## KSbO₃ (space group R-3)
PET-OMAD-S (machine-learned potential) results
Voigt–Reuss–Hill shear modulus: 32.22 GPa
E_Hill: 83.45 GPa
C11: 162.1 GPa
C12: 76.00 GPa
C13: 26.16 GPa
C33: 83.95 GPa

## PdPtCu₆ (space group Fm-3m)
EAM (force field) results
volume per atom: 12.1 Å³ per atom

## CaFeF₄ (space group I4/mcm)
AM05+U results
largest single-site spin moment (m_max): 3.792 μ_B

## BaFe₂TiO₆ (space group R3)
PBEsol results
net magnetization: 0.00 Bohr magnetons per atom

## W₃Mo₂ (space group Fmmm), -3% (001) biaxial strain
revPBE results
N(E) within ~0.2 eV of EF: 0.524 states/eV per atom

## Ge2HfZrO6 (space group I4mm), at 6 GPa
PBEsol results
lattice parameter a: 5.559 Å
c-axis lattice parameter: 8.427 Å
density: 6.516 g/cm³
average distance from each atom to its closest neighbor: 2.027 Å
mean bond length between the Zr site and its 5 nearest neighbours: 2.019 Å

## Al₃PAs₂ (space group I-4m2), uniaxial strain ε = +3.6% along [001]
SCAN results
energy relative to the unstrained structure: 7.828 meV per atom
uniaxial normal stress (compression negative): 3.287 GPa

## Ta₂W₃Ge₅Si₅ (space group Cm)
r2SCAN results
N(E) within ~0.4 eV of EF: 0.225 states/eV per atom

## VPtSi (space group F-43m)
AM05 results
remark: doubtful: it includes the strain energy of another functional's geometry
formation energy: -0.42 eV per atom

## 4H-Ge (space group P6₃/mmc)
PBEsol results
density: 5.289 g/cm³
average distance from each atom to its closest neighbor: 2.451 Å
lattice parameter a: 4.007 Å
c-axis lattice parameter: 13.12 Å
shortest Ge nearest-neighbor distance: 2.448 Å
experimental value: a = 3.99, c = 13.107 Å (4-layer polytype, powder X-ray diffraction refinement); Ge (diamond cubic, Fd-3m): density = 5.323 g/cm³ (293 K)

## Zr₂CoCu (space group Pm), uniaxial strain ε = +1.5% along [001]
LDA results
N(E) within ~0.2 eV of EF: 0.881 states/eV per atom
Fermi velocity averaged over the Fermi surface: 2.275 10⁵ m/s

## HfTa₂C₃ (space group P-3m1), -3.6% (0001) biaxial strain
LDA (VWN) results
N(E) within ~0.2 eV of EF: 0.285 states/eV per atom